First-principles data

hexagonal NaCuGa$_{2}$O$_{4}$ (P$\bar{6}$m2)
functional: HSE06
remark: doubtful
calculated electronic band gap: 0.8 eV

Cs4AuCl3 (Pm-3m)
functional: PBEsol
electron effective mass m*: 0.61 m_0

tetragonal Pb$_{6}$CdSe$_{7}$ (I4/mmm)
functional: GFN1-xTB (tight binding)
V/N: 26 Å³/atom

AgCu2PS4 (I-42m)
functional: HSE06
ΔE$_{f}$: -0.4 eV/atom

tetragonal K$_{2}$NbO$_{3}$F (I4mm)
functional: LDA
remark: doubtful: it includes the strain energy of another functional's geometry
ΔE$_{f}$: -2.9 eV/atom

monoclinic Ba$_{6}$CoNi$_{2}$Ge$_{3}$ (Cm)
functional: LDA
remark: doubtful
highest spin magnetic moment among all atomic sites: 0.000 Bohr magnetons

monoclinic MgZn$_{3}$Ge$_{2}$O$_{8}$ (Cm)
functional: r2SCAN
remark: doubtful: the cell and its end members may not have kept one structure
energy relative to the composition-weighted average of Mg$_{2}$GeO$_{4}$ and Zn$_{2}$GeO$_{4}$ in their Cmc21 forms: 0.749 meV per atom

cubic MgRuPdIn (F$\bar{4}$3m), -0.8% isotropic strain within the (111) plane
functional: LDA
DOS within ~0.2 eV of E$_{F}$: 0.398 states/eV per atom
Fermi-surface average of v$_{F}$: 5.743 10⁵ m/s
strain energy: 2.192 meV per atom
average in-plane stress (tensile positive): -2.682 GPa

monoclinic LuAlNb$_{2}$O$_{8}$ (Cm)
functional: r2SCAN+D3(BJ)-ATM
ΔE$_{f}$: -3.2 eV/atom

ilmenite-type CaSnO$_{3}$, -3% [11$\bar{2}$0] uniaxial strain, lateral dimensions fixed
functional: CAM-B3LYP
remark: without LO-TO splitting
ω$_{max}$(Γ): 669 1/cm

tetragonal SiGe$_{7}$ (P$\bar{4}$m2), -3% uniaxial deformation along [110]
functional: PET-OMAD-S (machine-learned potential)
V/N: 22 Å³/atom

orthorhombic BaMgLa$_{2}$O$_{5}$ (Immm)
functional: LDA
calculated electronic band gap: 2.6 eV

cubic RbTaF$_{6}$ (Fm$\bar{3}$m), +3% uniaxial deformation along [111]
functional: vdW-DF-C09
strain energy: -0.106 meV per atom
stress along the uniaxial loading direction (positive for tension): -0.019 GPa

hexagonal MoPdGe (P$\bar{6}$2m), with the lattice vectors of TiPdGe
functional: PBEsol
DOS within ~0.2 eV of E$_{F}$: 0.880 states/eV per atom

CsMgRhCl6 (P312)
functional: PET-OMAD-S (machine-learned potential)
elastic constant C$_{44}$: 7.49 GPa
Poisson's ratio (Voigt–Reuss–Hill average): 0.301
polycrystalline longitudinal elastic wave velocity v$_{l}$: 3.296 km s⁻¹
transverse acoustic velocity v$_{T}$ in polycrystalline form: 1.758 km s⁻¹
Debye temperature from elastic constants: 190.2 K

monoclinic CaGa$_{2}$O$_{4}$ (P2$_{1}$/m)
functional: M05
calculated electronic band gap: 6.0 eV

triclinic KSeO$_{4}$ (P$\bar{1}$)
functional: MACE-MPA-0 (machine-learned potential)
Debye temperature from elastic constants: 219.6 K

cubic Ba$_{2}$GaSbO$_{6}$ (Fm$\bar{3}$m)
functional: TPSS
ΔE$_{f}$: -2.3 eV/atom

tetragonal ScAlN$_{2}$ (I4$_{1}$/amd), +1.5% biaxial strain parallel to (001), zero out-of-plane strain
functional: LDA
calculated direct gap E$_{g}$,dir: 0.923 eV

AgCu (R-3m)
functional: EAM (force field)
compression modulus: 114 GPa

LiSrAs (P-6m2)
functional: PBEsol
V/N: 24 Å³/atom
experimental value: LiSrAs (Pnma): volume 23.13 Å³/atom (295 K, diffraction)

tetragonal RuPdNi$_{2}$Ge$_{2}$ (P4mm)
functional: r2SCAN+rVV10
ΔE$_{f}$: -0.3 eV/atom

D03 Fe$_{3}$Ge, +3% isotropic strain within the (110) plane
functional: r2SCAN+SOC
net spin moment: 1.9 μB per atom
experimental value: unstrained Fe3Ge (Fm-3m): saturation moment per atom 1.323 μB (saturation magnetisation)

orthorhombic Y$_{4}$CS$_{2}$ (Cmmm)
functional: MS-B86bl
remark: doubtful: it includes the strain energy of another functional's geometry
ΔE$_{f}$: -1.4 eV/atom